rSCAN predicts that the neutral point defect O$_{i}$ in Co$_{2}$NiSi$_{6}$ (P$\bar{3}$m1) (36-atom supercell, referenced to the pure elements) (remark: doubtful: it includes the strain energy of another functional's geometry) has a defect formation energy of -0.5 eV.
DFT (PBEsol) gives a neutral O vacancy (3-fold site) in InCu7O4 (P2/m) (24-atom cell) a theoretical max. energy gap near E$_{F}$ of 0.260 eV and a theoretical occupied-unoccupied gap of 0.260 eV.
In the lab, AlCuO2 (P63/mmc) shows a volume of 9.99 Å³/atom (diffraction). rigid-ion Morse (force field) predicts that 2H-AlCuO$_{2}$ (P6$_{3}$/mmc) has a V/N of 10 Å^3/atom.
Experimentally, bulk SnO2 (tetragonal, P42/mnm) has a band gap of 3.6 eV. hybrid DFT (HSE06) gives the (0 0 1) surface of anatase-type SnO$_{2}$ (I4$_{1}$/amd) (d$_{slab}$ = 15.6 Å) (remark: doubtful: the step to a band edge, which was taken from another method's bands, may not hold here) a theoretical E$_{g}$ (direct) of 1.324 eV.
As measured, bulk Sb2S3 (orthorhombic, Pnma) has a band gap of 1.72 eV (298 K, direct). HSE06@PBE predicts that a free-standing 2D crystal of Sb$_{2}$S$_{3}$ (C2/m) (1 monolayer) has a theoretical E$_{g}$ of 2.0 eV.
DFT (r2SCAN) predicts that TaNb$_{4}$N$_{5}$ (Amm2) has a N(E) within ~0.4 eV of E$_{F}$ of 0.089 states/eV per atom.
As measured, bulk TaTlS3 (chain structure of edge-sharing double octahedra, Pnma) has a band gap of 0.78 eV (powder, optical measurement). LAK gives the (0 1 0) surface of TaTlS$_{3}$ (Pnma) (d$_{slab}$ = 5.3 Å) a theoretical E$_{g}$ of 1.7 eV.
RPBE predicts that SnGe2N4 (P21/m) (remark: doubtful) has a direction-averaged hole mass m$_{h}$ (harmonic mean) of 4.938 m_e.
DFT (PBE) predicts that the (10$\bar{1}$0) surface of AlNiZr (P$\bar{6}$2m) (d$_{slab}$ = 17.9 Å) has a N(E) within ~0.2 eV of E$_{F}$ of 0.656 states/eV per atom.
SCAN gives the neutral point defect Va$_{Nb}$ in NbTaO$_{5}$ (Pm) (cell size N$_{atoms}$ = 28) (remark: doubtful: the moment doesn't fit the electron count, so bands are partly filled on this k-mesh) a net spin magnetisation per cell of 0.846 μB and a largest on-site spin moment of 0.448 μB.
As measured, TiH2 (Fm-3m) has a formation enthalpy of -140 kJ/mol, or -0.483 eV per atom. MACE-MPA-0 (machine-learned potential) gives cubic TiH$_{2}$ a ΔH$_{f}$ of -0.6 eV/atom.
DFT (PBEsol) gives the neutral point defect Va$_{Mg}$ in cubic SnMg$_{2}$ (cell size N$_{atoms}$ = 24) a mean outward relaxation of the nearest neighbours around the defect of -0.030 Å and a displacement d$_{max}$ of the most displaced host atom of 0.059 Å.